Calculated properties

Calculations on La₂MgNi₃Ga₄ [P4̄m2] with DFT (r2SCAN) yield a free-carrier plasma frequency of 3.86 eV, a Fermi velocity vF (rms) of 3.99 ×10⁵ m/s, a product of electrical resistivity ρ and carrier mean free path λ of 13.8 ×10⁻¹⁶ Ω m², a smallest principal plasma frequency of 2.22 eV, a largest principal value of ωp of 4.46 eV and a ρ0λ along the best axis of 10.4 ×10⁻¹⁶ Ω m². Calculations on HfTi₂AuC [P4/mmm] with DFT (r2SCAN) yield a free-carrier plasma frequency of 2.74 eV, a Fermi velocity vF (rms) of 3.59 ×10⁵ m/s, a product of electrical resistivity ρ and carrier mean free path λ of 24.8 ×10⁻¹⁶ Ω m², a smallest principal plasma frequency of 2.51 eV, a largest principal value of ωp of 2.85 eV and a ρ0λ along the best axis of 22.3 ×10⁻¹⁶ Ω m². Calculations on Y4RuRh [I41/amd] with DFT (r2SCAN) yield a free-carrier plasma frequency of 3.60 eV, a Fermi velocity vF (rms) of 4.59 ×10⁵ m/s, a product of electrical resistivity ρ and carrier mean free path λ of 18.2 ×10⁻¹⁶ Ω m², a smallest principal plasma frequency of 3.53 eV, a largest principal value of ωp of 3.75 eV and a ρ0λ along the best axis of 17.3 ×10⁻¹⁶ Ω m². With DFT (r2SCAN), we obtain for CaY₂Pd₃Al₃ [Amm2] a free-carrier plasma frequency of 3.96 eV, a Fermi velocity vF (rms) of 4.51 ×10⁵ m/s, a product of electrical resistivity ρ and carrier mean free path λ of 15.2 ×10⁻¹⁶ Ω m², a smallest principal plasma frequency of 3.03 eV, a largest principal value of ωp of 5.30 eV and a ρ0λ along the best axis of 8.75 ×10⁻¹⁶ Ω m². With DFT (r2SCAN), we obtain for Y₅Pd₄Au [P4/mmm] a free-carrier plasma frequency of 5.57 eV, a Fermi velocity vF (rms) of 6.56 ×10⁵ m/s, a product of electrical resistivity ρ and carrier mean free path λ of 10.9 ×10⁻¹⁶ Ω m², a smallest principal plasma frequency of 5.55 eV, a largest principal value of ωp of 5.60 eV and a ρ0λ along the best axis of 10.5 ×10⁻¹⁶ Ω m². Calculations on Ni [Fm3̄m] with DFT (r2SCAN) yield a free-carrier plasma frequency of 7.81 eV, a Fermi velocity vF (rms) of 4.61 ×10⁵ m/s, a product of electrical resistivity ρ and carrier mean free path λ of 4.44 ×10⁻¹⁶ Ω m² and a spin polarisation of the current of 15 %. As measured, it has a plasma energy of 4.88 eV (Drude fit by eye to infrared optical constants). As measured, Ni (Fm-3m) has a product of resistivity and mean free path of 18.3 10⁻¹⁶ Ω m² (film, 295 K, by Fuchs' model, Fuchs-Sondheimer fit of resistivity against thickness). Calculations on La₈CoGa₂ [C2/m] with DFT (r2SCAN) yield a free-carrier plasma frequency of 2.12 eV, a Fermi velocity vF (rms) of 2.57 ×10⁵ m/s, a product of electrical resistivity ρ and carrier mean free path λ of 29.9 ×10⁻¹⁶ Ω m², a smallest principal plasma frequency of 1.72 eV, a largest principal value of ωp of 2.40 eV and a ρ0λ along the best axis of 23.5 ×10⁻¹⁶ Ω m². Calculations on Y₃Ni₇Zn₂ [R3̄m] with DFT (r2SCAN) yield a free-carrier plasma frequency of 2.87 eV, a Fermi velocity vF (rms) of 3.04 ×10⁵ m/s, a product of electrical resistivity ρ and carrier mean free path λ of 19.4 ×10⁻¹⁶ Ω m², a smallest principal plasma frequency of 2.24 eV, a largest principal value of ωp of 3.83 eV and a ρ0λ along the best axis of 11.6 ×10⁻¹⁶ Ω m². With DFT (r2SCAN), we obtain for FeAgGa [P4/nmm] a free-carrier plasma frequency of 6.02 eV, a Fermi velocity vF (rms) of 8.52 ×10⁵ m/s, a product of electrical resistivity ρ and carrier mean free path λ of 12.5 ×10⁻¹⁶ Ω m², a smallest principal plasma frequency of 5.53 eV, a largest principal value of ωp of 6.25 eV and a ρ0λ along the best axis of 11.3 ×10⁻¹⁶ Ω m². Calculations on Mg15Al [P-6m2] with DFT (r2SCAN) yield a free-carrier plasma frequency of 5.94 eV, a Fermi velocity vF (rms) of 8.89 ×10⁵ m/s, a product of electrical resistivity ρ and carrier mean free path λ of 13.2 ×10⁻¹⁶ Ω m², a smallest principal plasma frequency of 5.91 eV, a largest principal value of ωp of 6.00 eV and a ρ0λ along the best axis of 13.1 ×10⁻¹⁶ Ω m². With DFT (r2SCAN), we obtain for Yb₂MnH₆ [Fm3̄m] a free-carrier plasma frequency of 0.44 eV, a Fermi velocity vF (rms) of 0.22 ×10⁵ m/s, a product of electrical resistivity ρ and carrier mean free path λ of 64.9 ×10⁻¹⁶ Ω m² and a spin polarisation of the current of -100 %. With r2SCAN+rVV10, we obtain for Y3InO [P1] a free-carrier plasma frequency of 1.31 eV, a Fermi velocity vF (rms) of 1.96 ×10⁵ m/s, a product of electrical resistivity ρ and carrier mean free path λ of 59.7 ×10⁻¹⁶ Ω m², a smallest principal plasma frequency of 1.12 eV, a largest principal value of ωp of 1.48 eV and a ρ0λ along the best axis of 50.9 ×10⁻¹⁶ Ω m².